DFT results

[r2SCAN+D3(BJ)] VTi₃C₃N (R3m): average volume per atom = 9.5 Å³ per atom
[rSCAN] Ge₄STe₃ (R3m), +1% (0001) biaxial strain: calculated electronic band gap = 0.22 eV
[HSE] MnP-type MoAs, +2% (001) biaxial strain: average volume per atom = 16.3 Å³ per atom
[r²SCAN] ZnCd₃S₂Te₂ (R3m), -0.5% (0001) biaxial strain: average volume per atom = 28.3 Å³ per atom
[r2SCAN+D3(BJ)] C8H6N2O2S4 (P-1), at 4 GPa: average volume per atom = 10.3 Å³ per atom; vs expt.: C8H6N2O2S4 (P-1) at ambient pressure: volume = 12.81 Å³/atom (298 K, diffraction)
[TASK] NiVSi (Pnma), under +0.75% shear between [001] and [100]: DOS near E_F (about ±0.4 eV) = 0.700 states/eV per atom
[GGA-PBEsol] W4Cr3 (R-3m): lowest ω_opt(Γ) (< 0 if imaginary) = 130.4 1/cm
[PET-OMat-S (machine-learned potential)] Cu₃Co₅ (R3̄m), +0.75% (0001) biaxial strain: E_strained − E_unstrained = 1.449 meV atom⁻¹, mean in-plane normal stress in the tension-positive convention = 2.712 GPa
[r²SCAN] Re₂MoB₄ (Immm), fixed MoMn₂B₄ cell: DOS near E_F (about ±0.2 eV) = 0.427 states/eV per atom
[r2SCAN+rVV10] urea (CH₄N₂O), 2 GPa: calculated electronic band gap = 5.63 eV; vs expt.: CH4N2O (P-421m) at ambient pressure: optical gap = 6.18 eV (optical data)
[AM05] Pb2BO3Br (P321): lowest ω_opt(Γ) (< 0 if imaginary) = 53.95 1/cm
[r²SCAN] Al₁₀TiTa (R3̄): average volume per atom = 15.9 Å³ per atom